Computed values

Y,Ge-codoped polar orthorhombic (Pca2_1) Hf₀.₅Zr₀.₅O₂ with Y on 6.25% and Ge on 3.12% of the cation sites and compensating vacancies on 1.56% of the O sites, σ = 0, single SQS configuration, Zr₁₅Hf₁₄Y₂GeO₆₃ by r2SCAN (remark: not checked against measurements) -> unit-cell parameter a 5.272 angstrom, unit-cell parameter b 5.069 angstrom, lattice parameter c 5.102 angstrom
wz-GaN:Zn,Nb with 16.7% Zn and 8.33% Nb as percentages of all cation sites, σ = 0, single SQS configuration, Ga₃₆Zn₈Nb₄N₄₈ by HSE06 (remark: not checked against measurements) -> unit-cell parameter a 3.225 angstrom, lattice parameter c 5.209 angstrom
rutile TiO₂, (111) film strained 25% of the way to the lattice of RhO2, space group Cmmm, the ideal rutile cell's axes a ≤ b by LDA (remark: not checked against measurements) -> cell parameter a 4.535 angstrom, b lattice parameter 4.535 angstrom, c 2.927 angstrom, volume per formula unit 30.10 Å3, maximum deviation of the cell angles from 90° 0.4 °
wz-AlN:Zn,Sn with 25% Zn and 25% Sn as percentages of all cation sites, σ = 0, single SQS configuration, Al₂₄Zn₁₂Sn₁₂N₄₈ by LDA (remark: not checked against measurements) -> unit-cell parameter a 3.211 angstrom, lattice parameter c 5.190 angstrom
Hf₂Be₁₇ (space group R3̄m, #166) by r2SCAN -> a (hexagonal axes) 7.467 angstrom, hexagonal lattice constant c 10.898 angstrom
wz-AlN:Zn,Zr with 16.7% Zn and 16.7% Zr as percentages of all cation sites, σ = 0, single SQS configuration, Al₃₂Zn₈Zr₈N₄₈ by r2SCAN (remark: not checked against measurements) -> unit-cell parameter a 3.225 angstrom, lattice parameter c 5.072 angstrom
scandium- and tantalum-doped TiO₂ anatase (4 Sc and 4 Ta in place of titanium in 8 formula units), lowest in energy of the arrangements tried, relaxed to σij = 0, P2/c space group, indexed on the ideal anatase cell with a ≤ b by PBEsol (remark: not checked against measurements) -> cell parameter a 3.920 angstrom, b lattice parameter 3.920 angstrom, c 10.215 angstrom, volume per formula unit 39.24 Å3, maximum deviation of the cell angles from 90° 0.5 °
polar orthorhombic (Pca21) HfO2 with Cd on 6.25% of the cation sites and compensating vacancies on 3.12% of the O sites, stress-free, one quasi-random Hf30Cd2O62 cell by HSE06 (remark: not checked against measurements) -> unit-cell parameter a 5.249 angstrom, unit-cell parameter b 5.034 angstrom, lattice parameter c 5.100 angstrom
cobalt (space group P6₃/mmc, #194) by r2SCAN -> a-axis lattice constant 2.469 angstrom, c 4.014 angstrom
NaCl-type Al₀.₆₇Sc₀.₃₃N with magnesium substituting for 6.25% of the cations and charge-balancing vacancies at 2.08% of the nitrogen positions, σ = 0, single SQS configuration, Al₂₉Sc₁₆Mg₃N₄₇ by r2SCAN+rVV10 (remark: not checked against measurements) -> unit-cell parameter a 4.234 angstrom
Pca2₁ ZrO₂ with 9.38% Cd on cation sites, compensated by vacancies on 4.69% of O sites, σ = 0, single SQS configuration, Zr₂₉Cd₃O₆₁ by HSE06 (remark: not checked against measurements; the polar phase is strongly distorted) -> unit-cell parameter a 5.245 angstrom, unit-cell parameter b 5.082 angstrom, lattice parameter c 5.136 angstrom
wurtzite GaN alloyed with Lu at 8.33% of the cation sites, σ = 0, single SQS configuration, Ga₄₄Lu₄N₄₈ by LDA (remark: not checked against measurements) -> unit-cell parameter a 3.195 angstrom, lattice parameter c 5.168 angstrom
zinc blende Ga₀.₇₅Sc₀.₂₅N doped with 2.08% In on the cation sites, σ = 0, single SQS configuration, Ga₃₅Sc₁₂InN₄₈ by r2SCAN (remark: not checked against measurements) -> unit-cell parameter a 4.603 angstrom
perovskite NaTaO3, (001) film at 0% biaxial strain, space group Pnma, pseudocubic axes a ≤ b by PBEsol (remark: not checked against measurements) -> cell parameter a 3.890 angstrom, b lattice parameter 3.890 angstrom, c 3.889 angstrom, volume per formula unit 58.86 Å3, average cation–anion–cation bond angle between linked octahedra 158.0 °, maximum deviation of the cell angles from 90° 0.6 °
rock salt-type AlN:In (4.17% of cations), σ = 0, single SQS configuration, Al₄₆In₂N₄₈ by LDA (remark: not checked against measurements) -> unit-cell parameter a 4.044 angstrom
BaSn (space group Cmcm, #63), c < a < b setting by RPBE -> a-axis lattice constant 5.427 angstrom, b-axis lattice constant 12.904 angstrom, c 4.794 angstrom [experimental value: a = 5.31, b = 12.485, c = 4.65 Å (diffraction, on the paper's own axes)]
Gd-doped layered hexagonal GaN (25% of cation sites, layers held flat), σ = 0, single SQS configuration, Ga₃₆Gd₁₂N₄₈ by r2SCAN+rVV10 (remark: not checked against measurements) -> unit-cell parameter a 3.484 angstrom, lattice parameter c 4.843 angstrom
Pca2₁ ZrO₂ with 3.12% Be on cation sites, compensated by vacancies on 1.56% of O sites, (001) layer biaxially strained by +2%, one Zr₃₁BeO₆₃ quasirandom cell, no configurational averaging by PBEsol (remark: not checked against measurements) -> unit-cell parameter a 5.358 angstrom, unit-cell parameter b 5.170 angstrom, lattice parameter c 5.007 angstrom
Sc-doped rutile TiO₂ with 2 Sc replacing Ti and 1 O vacancy per 8 formula units, lowest arrangement found, (110) film clamped to the lattice of IrO2, space group Imm2, the ideal rutile cell's axes a ≤ b by LDA (remark: not checked against measurements; for one orientation of the dopants) -> cell parameter a 4.502 angstrom, b lattice parameter 4.502 angstrom, c 3.141 angstrom, volume per formula unit 31.72 Å3, maximum deviation of the cell angles from 90° 4.8 °
Sc-doped layered hexagonal GaN (25% of cation sites, layers held flat), Ga₃₆Sc₁₂N₄₈ SQS supercell, one configuration, coherent with wurtzite (0001) at +3% biaxial strain by LDA (remark: not checked against measurements) -> unit-cell parameter a 3.336 angstrom, lattice parameter c 4.614 angstrom
Al,Ta-codoped polar orthorhombic HfO₂ (Pca2₁) with 3.12% Al and 3.12% Ta on the cation sites, σ = 0, single SQS configuration, Hf₃₀AlTaO₆₄ by PBEsol (remark: not checked against measurements) -> unit-cell parameter a 5.227 angstrom, unit-cell parameter b 5.001 angstrom, lattice parameter c 5.031 angstrom
In-doped layered hexagonal GaN (33.3% of cation sites, layers held flat), Ga₃₂In₁₆N₄₈ SQS supercell, one configuration, coherent with wurtzite (0001) at -2% biaxial strain by r2SCAN+rVV10 (remark: not checked against measurements) -> unit-cell parameter a 3.229 angstrom, lattice parameter c 5.778 angstrom
anatase TiO2 with 2 Sc for Ti and 1 O vacancy in 16 formula units, lowest arrangement found, stress-free, space group Pm, the ideal anatase cell's axes a ≤ b by PBEsol (remark: not checked against measurements) -> cell parameter a 3.780 angstrom, b lattice parameter 3.793 angstrom, c 9.725 angstrom, volume per formula unit 34.86 Å3, maximum deviation of the cell angles from 90° 0.2 °
CrB-type ZrAl (space group Cmcm), axes a < c < b by PBEsol -> a-axis lattice constant 3.322 angstrom, b-axis lattice constant 10.852 angstrom, c 4.261 angstrom [experimental value: a = 3.353, b = 10.866, c = 4.266 Å (on the paper's own axes)]
wurtzite AlN alloyed with Sc at 41.7% of the cation sites, (0001) layer biaxially strained by +3%, one Al₂₈Sc₂₀N₄₈ quasirandom cell, no configurational averaging by r2SCAN+rVV10 (remark: not checked against measurements) -> unit-cell parameter a 3.407 angstrom, lattice parameter c 4.681 angstrom
polar orthorhombic (Pca21) ZrO2 with Ca on 3.12% of the cation sites and compensating vacancies on 1.56% of the O sites, stress-free, one quasi-random Zr31CaO63 cell by r2SCAN+rVV10 (remark: not checked against measurements) -> unit-cell parameter a 5.273 angstrom, unit-cell parameter b 5.065 angstrom, lattice parameter c 5.103 angstrom
zinc blende Al₀.₇₅Sc₀.₂₅N doped with 12.5% In on the cation sites, σ = 0, single SQS configuration, Al₃₀Sc₁₂In₆N₄₈ by r2SCAN+rVV10 (remark: not checked against measurements) -> unit-cell parameter a 4.563 angstrom
wurtzite Al₀.₈₃Sc₀.₁₇N alloyed with Gd at 4.17% of the cation sites, σ = 0, single SQS configuration, Al₃₈Sc₈Gd₂N₄₈ by r2SCAN+rVV10 (remark: not checked against measurements) -> unit-cell parameter a 3.209 angstrom, lattice parameter c 5.042 angstrom
Y,Ti-codoped polar orthorhombic (Pca2_1) Hf₀.₅Zr₀.₅O₂ with Y on 6.25% and Ti on 3.12% of the cation sites and compensating vacancies on 1.56% of the O sites, σ = 0, single SQS configuration, Zr₁₅Hf₁₄Y₂TiO₆₃ by HSE06 (remark: not checked against measurements) -> unit-cell parameter a 5.255 angstrom, unit-cell parameter b 5.067 angstrom, lattice parameter c 5.095 angstrom
SrTiO₃ with the perovskite structure, (111) film clamped to the lattice of LaNiO3, space group C2/m, pseudocubic axes a ≤ b ≤ c by r2SCAN+rVV10 (remark: not checked against measurements) -> cell parameter a 3.848 angstrom, b lattice parameter 3.861 angstrom, c 3.861 angstrom, volume per formula unit 57.30 Å3, average cation–anion–cation bond angle between linked octahedra 171.0 °, maximum deviation of the cell angles from 90° 1.6 °
wz-AlN:Mg,Ta with 16.7% Mg and 8.33% Ta as percentages of all cation sites, (0001) layer biaxially strained by -2%, one Al₃₆Mg₈Ta₄N₄₈ quasirandom cell, no configurational averaging by r2SCAN+rVV10 (remark: not checked against measurements) -> unit-cell parameter a 3.116 angstrom, lattice parameter c 5.098 angstrom
polarite (Pd₂PbBi), lattice constants ordered as b < a < c by r2SCAN -> a-axis lattice constant 8.770 angstrom, b-axis lattice constant 7.268 angstrom, c 10.634 angstrom